Calculated properties

Task: estimate the PET-MAD, Reuss's bound at 300 K, on a structure that the potential relaxed and DFT didn't result for rock-salt TiN in Fm-3m.
Answer: bulk modulus 241 GPa
When it is measured, the bulk modulus is 318 GPa (rock-salt).

Task: estimate the rev-vdW-DF2 result for monoclinic CuMnO2.
Answer: bulk modulus 116 GPa
In experiments on it, the bulk modulus is 116 GPa (monoclinic distorted delafossite, powder, synchrotron XRD in diamond anvil cell).

Q: What does vdW-DF3-opt2 give for CaPtO3 in Cmcm?
A: The bulk modulus is 162 GPa.

Task: estimate the PBE+D3 result for rhombohedral LaAlO3 in R-3c.
Answer: bulk modulus 189 GPa
In experiments on LaAlO3 (R-3c), the bulk modulus is 190 GPa.